Crystal & Space group & System & Functional & Volume per atom [A^3/atom] & experiment \\
\hline
ZrHfO4 & Pmc21 & - & RPBE & 21.6 & - \\
InGaAlP3 & #8 & (100)-plane biaxial strain: +0.8% & DFT (PBEsol) & 22.1 & - \\
tin antimonide (SnSb) & #191 & at a pressure of 3 GPa & DFT (PBEsol) & 26.1 & SnSb (Fm-3m) at ambient pressure: volume = 28.79 Å³/atom (diffraction) \\
antifluorite K2Se & Fm-3m & - & DFT (PBEsol) & 36.9 & volume = 37.69 Å³/atom (diffraction) \\